Simulation summary

DFT-LDA predicts that a neutral C vacancy in 2H-SiC (P63mc) (48-atom cell, C-rich) (remark: doubtful: it includes the strain energy of another functional's geometry) has a formation energy E_f of 4.99 eV. r2SCAN meta-GGA predicts that Ge_In in In1 N3 Sc1 Y1 (C2/m) (16.7% Ge doping) has a unit cell dimension a of 11.14 Å, a cell parameter along the b axis of 3.348 Å, a lattice constant c of 9.239 Å, a doped-site bond distance d_avg, averaged over the 6 nearest neighbours of 2.377 Å and a ΔV/V (per-atom volumes) of 0.181 %. DFT-LDA gives Fe1 Ni1 Pd1(010) surface (Imm2) (3.5 Å thick layer) a vacuum work function of 4.97 eV. DFT (PBEsol) predicts that V_N⁰ (site 1 of 6) in Al3 Ga2 In1 N6 (P1) (24 atoms/cell) (remark: doubtful: it relaxed to a cell whose proportions differ from the given one's by over 8%) has a total spin moment per cell of 0.287 μ_B and a highest spin moment of any atom of 0.062 μ_B. r2SCAN meta-GGA gives Mg substituting for Sc in ScVBr6 (P-31m) (1 in 6) (remark: doubtful) an electronic density of states near the Fermi level (within about 0.4 eV) of 0.382 states/eV per atom and a spin polarisation of the electronic states near the Fermi level of 99.33 %. HSE06@PBE predicts that Ge5SiN8 (I-4) has a calculated maximum gap around the Fermi energy of 3.727 eV and a calculated ε(lowest unoccupied) − ε(highest occupied) of 3.727 eV. PBE+D3(BJ) gives Mo1 Se4 Ta1 (P-3m1) an electronic density of states near the Fermi level (within about 0.4 eV) of 0.353 states/eV per atom. r2SCAN meta-GGA predicts that Y_Hf in C4 Hf1 Nb3 (R-3m) (1 of 4 replaced) has an electronic density of states near the Fermi level (within about 0.4 eV) of 0.315 states/eV per atom. CHGNet 0.3.0 (machine-learned potential) gives Ga (Cmce) (remark: doubtful: it relaxed to a cell whose proportions differ from the given one's by over 8%) a V/N of 20.6 Å3/atom. As measured, it has a volume of 19.47 Å³/atom (diffraction). r2SCAN meta-GGA predicts that a two-dimensional crystal of B4 N3 P1 (R-3m) (5 layers thick) has a calculated lowest direct bandgap of 3.313 eV. DFT-LDA predicts that wurtzite AlAs(10-10) surface (P63mc) (13.9 Å thick layer) has a VBM depth below vacuum of 5.51 eV. Measurements on AlAs (F-43m) find an ionisation energy of 6 eV. DFT (PBE) predicts that Al2 Ga4 N5 P1 (P3m1) has an electronic density of states near the Fermi level (within about 0.4 eV) of 0.049 states/eV per atom. rev-vdW-DF2 gives a two-dimensional crystal of Bi1 Ge1 Sb1 Te4 (R3m) (1 ML) a VBM depth below vacuum of 5.26 eV. DFT (PBEsol) gives Mg1 O2 Zn1(010) surface (Cmmm) (7.8 Å thick layer) a γ_surf of 3.22 J m-2. DFT (PBEsol) gives a neutral Cu vacancy in CuAlNBr (I212121) (under +1.6% of biaxial strain in the (001) plane (on the ordered crystal's own axes), 32-atom cell) an average outward displacement of the defect's nearest neighbors of 0.066 Å and a greatest distance moved by any host atom of 0.091 Å. PET-OMat-S (machine-learned potential) predicts that IrPd2NiGe2 (P-4m2) has an E_form of -0.39 eV/atom. PBE+D3(BJ) gives a two-dimensional crystal of H2 Li1 O2 P1 (C2/m) (2 layers thick) a cleavage energy of 0.23 J m-2. DFT (PBE) gives a (11-20) slab of Al4 As2 P1 Sb1 (approximately 8 Å thick, indexed in the ordered unit cell, with Bi on the outermost Sb sites) an avg. NN distance rNN of 2.452 Å, a height difference Δz between the highest and lowest atoms of 7.615 Å and a first-neighbor distance from a substitutional site to the film's host atoms of 2.725 Å. DFT (PBE) predicts that Al_Co in Co4 Nb1 Ti1 (F-43m) (1 of 16 replaced) has a substitution energy of -0.67 eV. DFT (PBE) gives Al1 Zr1(11-20) surface (P-6m2) (6.1 Å thick layer) a γ_surf of 1.27 J m-2. DFT (PBE) predicts that C1 N1 Nb1 W1 (Pmm2) (-4.5% biaxial strain in the (010) plane, indexed on the ordered cell) has an electronic density of states near the Fermi level (within about 0.4 eV) of 0.144 states/eV per atom. HSE06@PBE predicts that a (110) slab of Al1 P1 (t ≈ 12 Å, outermost P atoms replaced with N) has a calculated E_gap of 1.32 eV. DFT-LDA predicts that Au4 Pd1(001) surface (C2/m) (18.0 Å thick layer) has an electronic density of states near the Fermi level (within about 0.2 eV) of 0.351 states/eV per atom. DFT (PBEsol) gives Br6 Pb1 Ti1 (R3) a calculated lowest direct bandgap of 1.390 eV. r2SCAN+D3(BJ) predicts that In2 Se1 Te1 (P63mc) has a V/N of 32.8 Å3/atom. DFT (PBEsol) predicts that Al4 Cu1 Pt1(110) surface (Cmme) (6.6 Å thick layer) has a vacuum work function of 4.51 eV. DFT (PBE) gives Ge1 O4 Si1(110) surface (C2221) (15.0 Å thick layer) a calculated lowest direct bandgap of 4.041 eV. PBE0@PBE gives Nb1 O4 Y1(010) surface (P2/c) (10.8 Å thick layer) a calculated lowest direct bandgap of 6.096 eV. Experiment gives bulk Nb1 O4 Y1 (C2/c) an optical gap of 4.3 eV (luminescence excitation spectrum). DFT (PBE) predicts that Ni3 S2(10-11) surface (R32) (12.0 Å thick layer) has a vacuum work function of 4.60 eV. r2SCAN meta-GGA predicts that C1 Ge1 Si2(11-20) surface (P3m1) (5.1 Å thick layer) has a vacuum work function of 5.09 eV. r2SCAN+D3(BJ) gives V_Se⁰ (site 2 of 2) in Ga1 In3 S2 Se2 (P3m1) (32 atoms/cell) a calculated maximum gap around the Fermi energy of 0.700 eV and a calculated ε(lowest unoccupied) − ε(highest occupied) of 0.700 eV. SevenNet-0 (machine-learned potential) gives P_N (next to 1 Al and 3 Ga) in Al1 Ga1 N2 (R3m) (1 of 14 replaced) a substitution energy of 3.47 eV.